DFT results

Crystal, Space group, Case, Theory, Remark, Result, experimental value
Zn2AgCuRb2Se4, C2/m, -1.6% uniaxial strain parallel to [100], MACE-MPA-0+D3(BJ) (machine-learned potential), -, "energy relative to the unstrained cell 0.737 meV/atom; uniaxial stress, positive in tension -0.560 GPa", -
Ni2SiO4, Fd-3m, -1.5% (111) biaxial strain, GGA-PBEsol, without LO-TO splitting, highest zone-center phonon 815 cm⁻¹, "unstrained Ni2SiO4 (spinel, Fd-3m): highest zone-centre phonon = 849 cm⁻¹ (Raman)"
9R-BaRuO3, R-3m, +5.4% shear strain between [1-100] and [11-20], HISS, "doubtful: the cells may differ in a second way, such as a distortion that only some of them made, so their differences needn't come from the stated change", density of states within about 0.4 eV of the Fermi level 0.168 states/eV per atom; energy relative to the unstrained cell -12.64 meV/atom; shear stress 0.693 GPa, -
MnIrTe4, P2/m, -, N12, -, magnetic moment 0.5 μB per atom, -
VScO4, Cmcm, -, GGA-PBEsol, -, electron effective mass 1.06 electron masses, -
MnTe, Cmc21, -1.2% biaxial strain in the (100) plane, PBEsol+DMFT, -, largest lasting moment of a d shell in the paramagnet 4.748 μB; largest instantaneous moment of a d shell 4.774 μB, -
Ni4ZrTi2Sb4, I-42m, -, HSE06, without LO-TO splitting, highest zone-center phonon 276 cm⁻¹, -
MAX-phase GaMo2C, -, -1% (0001) biaxial strain, GGA-PBEsol, -, volume 13 Å³ per atom, -